Calculated properties

Q: What does rigid-ion Morse (force field) give for orthorhombic ordered Si0.5Ge0.5O2 (Cmmm)?
A: The shear modulus (Hill average) is 150.4 GPa, the Young's modulus (Hill average) is 385.6 GPa, the Poisson's ratio (Hill average) is 0.282, the longitudinal speed of sound in a polycrystal is 9.816 km/s, the transverse speed of sound in a polycrystal is 5.409 km/s and the elastic Debye temperature is 867.1 K.

Q: What does EAM (force field) give for monoclinic Ni2Cu3 (C2/m)?
A: The shear modulus (Hill average) is 62.64 GPa, the Young's modulus (Hill average) is 165.6 GPa, the Poisson's ratio (Hill average) is 0.322, the longitudinal speed of sound in a polycrystal is 5.191 km/s, the transverse speed of sound in a polycrystal is 2.662 km/s and the elastic Debye temperature is 392.4 K.

Q: What does DFT-PBE give for BaCaSn2O6 (P4/mmm)?
A: The shear modulus (Hill average) is 81.03 GPa, the Young's modulus (Hill average) is 203.8 GPa, the elastic constant C11 is 261.9 GPa, the elastic constant C12 is 83.93 GPa and the elastic constant C13 is 75.15 GPa.

Q: What does rev-vdW-DF2 give for 2H-molybdenum(IV) selenide (at 1 GPa)?
A: The shear modulus (Hill average) is 40.03 GPa, the Young's modulus (Hill average) is 97.64 GPa, the elastic constant C11 is 184.8 GPa, the elastic constant C12 is 45.03 GPa and the elastic constant C13 is 16.94 GPa.
Measurements on MoSe2 (P63/mmc) at ambient pressure find a C11 of 191 GPa (single crystal, micro-Brillouin light scattering) and a C12 of 49 GPa (single crystal, micro-Brillouin light scattering).

Task: estimate the EAM (force field) result for rhombohedral PtAgCu3 (R3m).
Answer: shear modulus (Hill average) 35.89 GPa, Young's modulus (Hill average) 98.28 GPa, elastic constant C11 196.7 GPa, elastic constant C12 105.8 GPa, elastic constant C13 80.03 GPa and elastic constant C33 201.9 GPa

Task: estimate the EAM (force field) result for trigonal Co5Al2Cu (P3m1).
Answer: shear modulus (Hill average) 36.66 GPa, Young's modulus (Hill average) 98.25 GPa, elastic constant C11 160.2 GPa, elastic constant C12 93.26 GPa, elastic constant C13 60.84 GPa and elastic constant C33 173.5 GPa

Q: What does rigid-ion Morse (force field) give for orthorhombic CaMgTi2O6 (Imm2)?
A: The shear modulus (Hill average) is 96.29 GPa, the Young's modulus (Hill average) is 246.3 GPa, the Poisson's ratio (Hill average) is 0.279, the longitudinal speed of sound in a polycrystal is 8.949 km/s, the transverse speed of sound in a polycrystal is 4.953 km/s and the elastic Debye temperature is 742.4 K.

Q: What does DFT (LDA) give for SnGe7 (P-43m) (on the lattice of SnSi7)?
A: The shear modulus (Hill average) is 53.53 GPa, the Young's modulus (Hill average) is 137.1 GPa, the elastic constant C11 is 155.1 GPa, the elastic constant C12 is 78.59 GPa, the elastic constant C44 is 67.07 GPa and the Poisson's ratio (Hill average) is 0.281.